Crystal & Space group & System & Functional & Remark & Result & expt. \\
\hline
GeSbSe & Pnna, No. 52 & temperature: 600, bands: hse06, doping: 19 & Boltzmann transport at a constant relaxation time (r2SCAN's bands fitted to HSE06's, with spin-orbit coupling) & - & thermopower at 600 K for 10¹⁹ cm⁻³ hole doping within the constant scattering time approximation 493 uV/K; hole conductivity effective mass at 600 K and a carrier concentration of 10¹⁹ cm⁻³ 1.40 mₑ; N$_v$*K* (p-type, 10¹⁹ cm⁻³, 600 K) 2.1; maximum p-type power factor at 600 K (τ = 10 fs) 22.6 μW/(cm K²); p-type PF_max (best axis, 600 K, τ = 10 fs) 28.6 μW/(cm K²); best-to-worst-axis S²σ ratio at 600 K, at the hole concentration that maximizes the best-axis S²σ 1.6 & - \\
Rb$_2$WO$_3$(TeO$_3$) & P2$_1$3, No. 198 & - & G0W0 with the Bethe-Salpeter equation (from r2SCAN) & - & computed optical band gap (G0W0-BSE) 4.03 eV; lowest direct excitonic transition energy from G₀W₀ and the Bethe–Salpeter equation 4.13 eV; computed exciton binding energy included in the optical gap 1.72 eV & - \\
tetragonal LaC$_2$ & I4/mmm, No. 139 & - & r2SCAN & - & net magnetic moment μ 0.00 μB per atom & - \\
Na5NiO4 & Pbca & temperature: 300 & Boltzmann equation in r2SCAN+U & - & mean fractional linewidth ⟨Γ/ω⟩ at T = 300 K from the r2SCAN+U phonon Boltzmann equation 3.10 %; coherence fraction κ$_C$/κ$_L$ at 300 K (r2SCAN+U, BTE) 26.00 % & - \\
BN & F-43m, No. 216 & temperature: 300 & Boltzmann equation in the hybrid HSE06 & - & directionally averaged HSE06 κ$_L$ at 300 K 971.2 W/(m K); min. principal κ$_L$ (300 K, BTE, HSE06) 971.23 W/(m K); κ$_L$,max/κ$_L$,min at 300 K (HSE06, BTE) 1.00; mean frequency-normalised phonon linewidth at 300 K from HSE06 Boltzmann transport 0.04 %; coherence fraction κ$_C$/κ$_L$ at 300 K (HSE06, BTE) 0.17 % & thermal conductivity 760 W/(m K) (300 K) \\
Sc3O2S2 & C2/m & - & r2SCAN with the coupling to phonons & - & Sommerfeld coefficient γ (r2SCAN, SOC-corrected where applicable) 9.98 mJ/(mol K²) & - \\
Pd$_3$BiTe & R3, No. 146 & - & r2SCAN & - & density 9.91 g/cm³; signed distance to the hull of all other phases (positive above) 31 meV atom⁻¹; energy of cohesion 3.67 eV per atom; N(E$_F$) 0.48 per eV per atom & - \\
BeZnC & F-43m, No. 216 & - & r2SCAN & - & volume per atom 9.2 A^3/atom & - \\
Ti5O9 & P-1 & - & r2SCAN+U, with HSE06's ε∞ & - & highest optical phonon frequency for q → 0 including the nonanalytic term 827 cm^-1; maximum principal refractive index n$_{max}$ 3.01 & - \\
MoPt2-type CrNi$_2$ & - & - & r2SCAN & - & shear modulus 104 GPa; modulus of elasticity in tension 262 GPa & - \\
Cs$_2$BeGeTe$_4$ & C2/c, No. 15 & (11-1) surface plane & r2SCAN+rVV10 & - & specific surface energy 0.27 J/m² & - \\
Cs$_8$AlO$_4$ & I-42m, No. 121 & wavelength: 555, thickness: 200 & r2SCAN & - & smallest eigenvalue of the plasma frequency tensor 1.25 eV; intermediate principal plasma energy normalized to the largest 0.55; transparency bandwidth above the lowest plasmon energy 3.61 eV; R at 555 nm 2 %; plasmonic FOM (−Re ε/Im ε) at 555 nm 0.00; perceptual lightness L* 13 & - \\
LiHfFeAs & F-43m & - & HSE06 & - & computed VBM–CBM gap 1.44 eV & - \\
Pb3Te2Se & P-3m1 & temperature: 300 & r2SCAN+rVV10 & - & lattice contribution to the thermal conductivity at 300 K, maximized over direction (Boltzmann equation, r2SCAN functional) 1.27 W/(m K); isotopically pure average lattice thermal conductivity at 300 K (r2SCAN, BTE) 1.19 W/(m K); four-phonon contribution to the total scattering rate of heat-carrying phonons at 300 K (BTE, r2SCAN) 16.9 %; Λ$_{50}$ at 300 K (phonon BTE, r2SCAN) 4.2 nm; a-axis lattice thermal conductivity at 300 K (r2SCAN, phonon BTE) 1.15 W/(m K); phonon thermal conductivity along b at 300 K from r²SCAN Boltzmann transport calculations 1.15 W/(m K) & - \\
CdCr2Te4 & Fd-3m & (100) surface & r2SCAN & may be polar & specific surface energy 0.52 J/m² & - \\
Sr3BN3 & P4/mmm & temperature: 300 & r2SCAN & - & c-axis lattice thermal conductivity at 300 K from the Boltzmann transport equation with r2SCAN 3.32 W/(m K) & - \\
NbV$_3$O$_{10}$ & P-4m2, No. 115 & - & r2SCAN+rVV10 & - & formation energy -2.52 eV per atom & - \\
BaLaThCu3Sb4 & P1 & - & HSE06 & - & computed direct gap E$_g$^dir 0.58 eV & - \\
LiMnF$_3$ & Pnma, No. 62 & - & r2SCAN+U & - & site magnetic moment (max.) 4.25 Bohr magnetons; J$_s$ 0.00 T; magnetic energy difference ΔE = E$_{other}$ − E$_{FM}$ (lowest-energy other order) -9 meV per magnetic atom & - \\
Hf$_3$ZrNb$_2$Al$_2$ & Pm, No. 6 & (010) surface plane & r2SCAN & - & specific surface energy 2.03 J/m² & - \\
NaN$_3$ & C2/m, No. 12 & gap: G0W0 & the Bethe-Salpeter equation (on r2SCAN's bands) & - & BSE-calculated electron–hole binding energy of the lowest-lying spin-singlet exciton 3.907 eV; energy separation from S$_1$ to the first bright excitonic state 2800 meV; offset above S$_1$ of the lowest singlet exciton that is not optically dark 469 meV; total oscillator strength of the lowest bright exciton 0.19 per nm³; polarization-maximized oscillator strength of the lowest bright excitonic transition 0.6 per nm³; singlet–triplet energy gap ΔE$_{ST}$ 1062.1 meV & - \\
Zn2SiO4 & I-42d & temperature: 300 & r2SCAN & - & lattice contribution to the thermal conductivity at 300 K, maximized over direction (Boltzmann equation, r2SCAN functional) 11.12 W/(m K); isotopically pure average lattice thermal conductivity at 300 K (r2SCAN, BTE) 10.82 W/(m K); four-phonon contribution to the total scattering rate of heat-carrying phonons at 300 K (BTE, r2SCAN) 5.8 %; Λ$_{50}$ at 300 K (phonon BTE, r2SCAN) 82.0 nm; a-axis lattice thermal conductivity at 300 K (r2SCAN, phonon BTE) 10.28 W/(m K); phonon thermal conductivity along b at 300 K from r²SCAN Boltzmann transport calculations 10.28 W/(m K) & - \\
Cu$_2$In$_9$O$_2$N$_6$ & I-4m2, No. 119 & (109) surface plane & r2SCAN & - & specific surface energy 0.94 J/m² & - \\
BaCu$_2$SnTe$_4$ & Ama2, No. 40 & - & r2SCAN+rVV10 & - & net magnetic moment μ 0.00 μB per atom & - \\
AuIn$_5$Te$_8$ & P-42m, No. 111 & temperature: 600, bands: hse06, carriers: holes, doping: 19 & perturbation theory (r2SCAN) & - & electronic dielectric constant supplied to AMSET 10.4 & - \\
TaMo$_8$Fe & P4mm, No. 99 & - & r2SCAN & - & volume per atom 15.5 A^3/atom & - \\
CaLa2Cu2ZnSb4 & I-42d & - & r2SCAN & - & incompressibility 63 GPa & - \\
ScTiTaWC4 & R3m & - & PBEsol & - & net magnetic moment μ 0.00 μB per atom & - \\
Mg$_2$PbAs$_2$ & P-3m1, No. 164 & - & evGW0 & - & computed VBM–CBM gap 1.09 eV & - \\
CaMg$_2$Bi$_2$ & P-3m1, No. 164 & temperature: 300 & Boltzmann equation in PET-MAD, on a structure that the potential relaxed and DFT didn't & - & average κ$_L$ at 300 K (MLIP, BTE) 3.81 W/(m K); κ$_{ph}$ at 300 K along the most thermally conductive direction, from the BTE using a machine learning potential (MLP) 3.90 W/(m K); lattice contribution to the thermal conductivity at 300 K, minimized over direction (Boltzmann equation, ML interatomic potential) 3.62 W/(m K); max/min LTC anisotropy at 300 K (MLIP-BTE) 1.08; isotropic average of κ$_l$ at 300 K in the absence of isotopic disorder (MLFF-based Boltzmann transport calculation) 3.83 W/(m K); mode-averaged relative phonon linewidth ⟨Γ/ω⟩ (MLFF + BTE, 300 K) 1.68 % & thermal conductivity 2.9 W/(m K) (polycrystal, 302 K, less the electrons' part) \\
CaZr$_4$P$_5$ & R-3m, No. 166 & - & r2SCAN & - & hyperbolic bandwidth 0.31 eV; CIELAB chroma C*$_{ab}$ 7; perceptual lightness L* 66; a* (redness/greenness) 1; CIELAB yellow-blue coordinate b* -7; smallest eigenvalue of the plasma frequency tensor 1.73 eV & - \\
Y$_4$Si$_3$H$_4$Br$_4$F$_{10}$ & C2/m, No. 12 & - & r2SCAN & - & computed VBM–CBM gap 2.43 eV & - \\